Computed values

kagome metal Bi₅Ti₃Cs
functional: PBEsol, at 300 K with vibrations, on the crystal relaxed again in that
volume per atom: 30.5 Å^3/atom

fersmite (calcium metaniobate)
functional: revPBE
volume per atom: 13.4 Å^3/atom
lab value: volume 12.41 Å³/atom (diffraction)

B32 lithium aluminide
functional: optB86b-vdW
volume per atom: 16.0 Å^3/atom

AlB2-type yttrium diboride
functional: vdW-DF3-opt2
volume per atom: 12.0 Å^3/atom
lab value: volume 11.98 Å³/atom (diffraction)